## YFeB in P4/nmm, at 16 GPa
PBEsol results
average volume per atom: 12.7 A^3/atom

## Fe$_5$Co$_2$Ni$_5$ in C2/m
EAM (force field) results
average volume per atom: 11.3 A^3/atom

## UCuP2 in I4/mmm, +1.5% biaxial strain in the (001) plane
AM05 results
electronic density of states near the Fermi level (within about 0.2 eV): 1.425 states/eV per atom
spin polarisation of the electronic states near the Fermi level: 62.59 %
largest on-site spin moment: 1.390 μ_B

## ZrCo$_3$ in Pm$\bar{3}$m
PBEsol results
elastic stiffness constant C$_{44}$: 105.3 GPa
largest on-site spin moment: 0.961 μ_B
polycrystalline Poisson's ratio ν (Hill average): 0.325
longitudinal wave speed c$_L$ in a polycrystal: 5.764 km s⁻¹
polycrystalline transverse sound velocity: 2.936 km s⁻¹
elastic Debye temperature θ$_D$: 422.0 K

## Ca$_2$I$_3$Br in P$\bar{3}$m1
HSE06 results
ρ$_{calc}$: 4.173 g/cm3
nearest-neighbor distance averaged over all atoms: 3.367 Å
a-axis lattice constant: 5.480 Å
lattice parameter c: 8.275 Å
⟨d⟩ from the Ca site to its 11 NNs: 3.638 Å

## L12 TiPd$_3$, +2.4% biaxial strain in (111), no Poisson relaxation
TPSS results
remark: doubtful: the average over energy may be far from the value at the Fermi level itself, and can even change the other way
electronic density of states near the Fermi level (within about 0.2 eV): 0.648 states/eV per atom
avg. Fermi velocity v$_F$: 1.931 10⁵ m/s

## SC16 gallium monoarsenide, +2% strain applied along the [110] axis
HSE06 results
calculated band-gap energy: 0.00 eV
experimental value: unstrained GaAs (phase not stated): band gap = 1.43 eV (E0 gap)

## HfTiSe$_4$ in C2
rVV10 results
formation enthalpy: -1.17 eV/atom

## SbAs3Te6 in P21/m
r2SCAN results
reciprocal of the direction-averaged inverse hole effective mass: 0.340 mₑ

## Co$_4$Cu in I4/m
MACE-MPA-0 (machine-learned potential) results
G$_{VRH}$: 87.05 GPa
VRH-averaged elastic modulus E: 224.5 GPa
elastic stiffness constant C$_{11}$: 275.0 GPa
elastic stiffness constant C$_{12}$: 119.5 GPa
elastic stiffness constant C$_{13}$: 142.5 GPa
elastic stiffness constant C$_{33}$: 240.7 GPa

## CrCo$_2$Te$_4$ in C2/m
PET-OMat-S (machine-learned potential) results
frequency of the lowest Γ-point optical mode (negative values denote imaginary frequencies): 80.80 cm^-1

## BaCuPb2 in Cmcm
r2SCAN results
frequency of the lowest Γ-point optical mode (negative values denote imaginary frequencies): 26.22 cm^-1

## KRuO$_3$ in P2$_1$/c, +1% isotropic strain within the (001) plane
r2SCAN results
average volume per atom: 19.5 A^3/atom

## HfZr$_3$Co$_4$Pt$_4$In$_4$ in P$\bar{4}$3m, tetrahedral magnetic structure
HSE06 results
net spin moment: 0.01 μB per atom

## xenon in P6$_3$/mmc
r2SCAN+rVV10 results
reciprocal of the direction-averaged inverse hole effective mass: 1.465 mₑ

## AgPbSeBr in P4/nmm
mBEEF results
calculated band-gap energy: 0.00 eV

## Ni$_2$CoCuSn$_4$ in P$\bar{3}$m1
SevenNet-l3i5 (machine-learned potential) results
G$_{VRH}$: 19.69 GPa
VRH-averaged elastic modulus E: 55.58 GPa
elastic stiffness constant C$_{11}$: 122.3 GPa
elastic stiffness constant C$_{12}$: 110.3 GPa
elastic stiffness constant C$_{13}$: 83.36 GPa
elastic stiffness constant C$_{33}$: 145.2 GPa

## C$_6$H$_8$Te$_4$ in P1, at p = 4 GPa
rev-vdW-DF2 results
calculated band-gap energy: 0.47 eV

## Sn4Ge7C5 in Pm
PET-OMat-S (machine-learned potential) results
G$_{VRH}$: 19.35 GPa
VRH-averaged elastic modulus E: 51.19 GPa
polycrystalline Poisson's ratio ν (Hill average): 0.323
longitudinal wave speed c$_L$ in a polycrystal: 3.613 km s⁻¹
polycrystalline transverse sound velocity: 1.847 km s⁻¹
elastic Debye temperature θ$_D$: 230.5 K

## Hf$_4$CrCN$_4$ in I4mm
PBEsol results
calculated band-gap energy: 0.00 eV

## MgAg$_2$GeSe$_4$ in P1
r2SCAN results
average volume per atom: 25.9 A^3/atom

## FeCo$_3$ in P4/mmm
r2SCAN results
electronic density of states near the Fermi level (within about 0.2 eV): 0.657 states/eV per atom
spin polarisation of the electronic states near the Fermi level: -58.96 %
largest on-site spin moment: 2.955 μ_B

## mercuric tungstate in I4$_1$/a
HSE06 results
average volume per atom: 13.2 A^3/atom
experimental value: HgWO4 (C2/c): volume = 13.47 Å³/atom (295 K, diffraction)

## CoC$_4$N$_2$H$_4$I$_2$ in Cmmm
r2SCAN+rVV10 results
net spin moment: 0.08 μB per atom